Within DFT (r2SCAN), Ti2ZnMgO6 (R3) is found to have a strongest Raman line of 710 cm-1, a strongest Raman line percent of area of 37, a strongest Raman line efficiency of 560 ×10⁻⁹ per cm per sr, a total Raman efficiency of 1500 ×10⁻⁹ per cm per sr and a mean electronic permittivity of 4.86. Within DFT (r2SCAN), TaTiLaO6 (C2) is found to have a strongest Raman line of 625 cm-1, a strongest Raman line percent of area of 10, a strongest Raman line efficiency of 120 ×10⁻⁹ per cm per sr, a total Raman efficiency of 1100 ×10⁻⁹ per cm per sr and a mean electronic permittivity of 4.59. AlPS4 (I222) was studied in r2SCAN+rVV10 and r2SCAN, where its strongest Raman line equals 427 cm-1, its strongest Raman line percent of area equals 53, its strongest Raman line efficiency equals 860 ×10⁻⁹ per cm per sr, its total Raman efficiency equals 1600 ×10⁻⁹ per cm per sr and its mean electronic permittivity equals 4.00. PbLi2GeS4 (I-42m) was studied in DFT (r2SCAN), where its strongest Raman line equals 364 cm-1, its strongest Raman line percent of area equals 30, its strongest Raman line efficiency equals 1200 ×10⁻⁹ per cm per sr, its total Raman efficiency equals 4200 ×10⁻⁹ per cm per sr and its mean electronic permittivity equals 6.70. Within r2SCAN+rVV10 and r2SCAN, GaBiTe (Pm) is found to have a strongest Raman line of 102 cm-1, a strongest Raman line percent of area of 76, a strongest Raman line efficiency of 28000 ×10⁻⁹ per cm per sr, a total Raman efficiency of 37000 ×10⁻⁹ per cm per sr and a mean electronic permittivity of 10.03. full-Heusler GaTiCo2 was studied in DFT (r2SCAN), where its strongest Raman line equals 232 cm-1. In experiments on GaSb (F-43m), the electronic permittivity is 14.44. Within r2SCAN+rVV10 and r2SCAN, zinc-blende GaSb (F-43m) is found to have a strongest Raman line of 227 cm-1 and a mean electronic permittivity of 15.17. CuLaBaTeSe2 (Cmcm) was studied in r2SCAN+rVV10 and r2SCAN, where its strongest Raman line equals 53 cm-1, its strongest Raman line percent of area equals 35, its strongest Raman line efficiency equals 370 ×10⁻⁹ per cm per sr, its total Raman efficiency equals 1100 ×10⁻⁹ per cm per sr and its mean electronic permittivity equals 6.65. SrYCoO4 (I4mm) was studied in r2SCAN+U and r2SCAN, where its strongest Raman line equals 356 cm-1, its strongest Raman line percent of area equals 51, its strongest Raman line efficiency equals 4800 ×10⁻⁹ per cm per sr, its total Raman efficiency equals 9400 ×10⁻⁹ per cm per sr and its mean electronic permittivity equals 5.28. Within DFT (r2SCAN), KBaAsO4 (Pnma) is found to have a strongest Raman line of 826 cm-1, a strongest Raman line percent of area of 29, a strongest Raman line efficiency of 96 ×10⁻⁹ per cm per sr, a total Raman efficiency of 340 ×10⁻⁹ per cm per sr and a mean electronic permittivity of 2.89. Within DFT (r2SCAN), Sr2VO7P (Cm) is found to have a strongest Raman line of 967 cm-1, a strongest Raman line percent of area of 17, a strongest Raman line efficiency of 59 ×10⁻⁹ per cm per sr, a total Raman efficiency of 350 ×10⁻⁹ per cm per sr and a mean electronic permittivity of 2.94. B6As (R-3m) was studied in DFT (r2SCAN), where its strongest Raman line equals 307 cm-1, its strongest Raman line percent of area equals 33, its strongest Raman line efficiency equals 540 ×10⁻⁹ per cm per sr, its total Raman efficiency equals 1700 ×10⁻⁹ per cm per sr and its mean electronic permittivity equals 7.40. Within DFT (r2SCAN), YBO2Se (Cmc21) is found to have a strongest Raman line of 188 cm-1, a strongest Raman line percent of area of 39, a strongest Raman line efficiency of 100 ×10⁻⁹ per cm per sr, a total Raman efficiency of 270 ×10⁻⁹ per cm per sr and a mean electronic permittivity of 3.93. Within DFT (r2SCAN), In7RhGeO8 (F-43m) is found to have a strongest Raman line of 239 cm-1, a strongest Raman line percent of area of 47, a strongest Raman line efficiency of 3000 ×10⁻⁹ per cm per sr, a total Raman efficiency of 6300 ×10⁻⁹ per cm per sr and a mean electronic permittivity of 6.72. Within r2SCAN+rVV10 and r2SCAN, BaYAgSe3 (Cmcm) is found to have a strongest Raman line of 180 cm-1, a strongest Raman line percent of area of 26, a strongest Raman line efficiency of 220 ×10⁻⁹ per cm per sr, a total Raman efficiency of 840 ×10⁻⁹ per cm per sr and a mean electronic permittivity of 6.58. dolomite-type MgSnB2O6 was studied in DFT (r2SCAN), where its strongest Raman line equals 476 cm-1, its strongest Raman line percent of area equals 75, its strongest Raman line efficiency equals 130 ×10⁻⁹ per cm per sr, its total Raman efficiency equals 170 ×10⁻⁹ per cm per sr and its mean electronic permittivity equals 3.17. wurtzite-derived CdGeN2 was studied in DFT (r2SCAN), where its strongest Raman line equals 560 cm-1, its strongest Raman line percent of area equals 51, its strongest Raman line efficiency equals 200 ×10⁻⁹ per cm per sr, its total Raman efficiency equals 390 ×10⁻⁹ per cm per sr and its mean electronic permittivity equals 6.10. NiAs-type MnAs was studied in DFT (r2SCAN), where its strongest Raman line equals 155 cm-1. SbP3O9 (Cc) was studied in DFT (r2SCAN), where its strongest Raman line equals 663 cm-1, its strongest Raman line percent of area equals 8, its strongest Raman line efficiency equals 28 ×10⁻⁹ per cm per sr, its total Raman efficiency equals 370 ×10⁻⁹ per cm per sr and its mean electronic permittivity equals 2.71. β-Mo2HfO8 was studied in DFT (r2SCAN), where its strongest Raman line equals 1002 cm-1, its strongest Raman line percent of area equals 21, its strongest Raman line efficiency equals 450 ×10⁻⁹ per cm per sr, its total Raman efficiency equals 2200 ×10⁻⁹ per cm per sr and its mean electronic permittivity equals 4.47. InGaN2 (I-42d) was studied in DFT (r2SCAN), where its strongest Raman line equals 498 cm-1, its strongest Raman line percent of area equals 39, its strongest Raman line efficiency equals 580 ×10⁻⁹ per cm per sr, its total Raman efficiency equals 1500 ×10⁻⁹ per cm per sr and its mean electronic permittivity equals 6.98. Y4SrBaO8 (Pmc21) was studied in DFT (r2SCAN), where its strongest Raman line equals 401 cm-1, its strongest Raman line percent of area equals 9, its strongest Raman line efficiency equals 19 ×10⁻⁹ per cm per sr, its total Raman efficiency equals 200 ×10⁻⁹ per cm per sr and its mean electronic permittivity equals 3.93. SrHfTeO6 (P-31c) was studied in DFT (r2SCAN), where its strongest Raman line equals 688 cm-1, its strongest Raman line percent of area equals 47, its strongest Raman line efficiency equals 240 ×10⁻⁹ per cm per sr, its total Raman efficiency equals 510 ×10⁻⁹ per cm per sr and its mean electronic permittivity equals 3.34. Within DFT (r2SCAN), ZnGaAlSe4 (I-4) is found to have a strongest Raman line of 141 cm-1, a strongest Raman line percent of area of 52, a strongest Raman line efficiency of 1700 ×10⁻⁹ per cm per sr, a total Raman efficiency of 3300 ×10⁻⁹ per cm per sr and a mean electronic permittivity of 6.19.